Calculated properties

* LiCaAlN<sub>2</sub> (P2<sub>1</sub>/c): DD-r2SCANH calculated band gap 4.76 eV
* SrEr<sub>2</sub>Te<sub>4</sub> (Pnma): HSE06 (remark: 4f levels left out) calculated band gap 1.39 eV
* Li₂ThI₆ (P321): r2SCAN+rVV10 calculated band gap 3.36 eV
* GeO2 (Ia-3d): HSE06 calculated band gap 4.88 eV; vs experimental value: GeO2 (rutile, P42/mnm): band gap = 4.68 eV (10 K, optical absorption)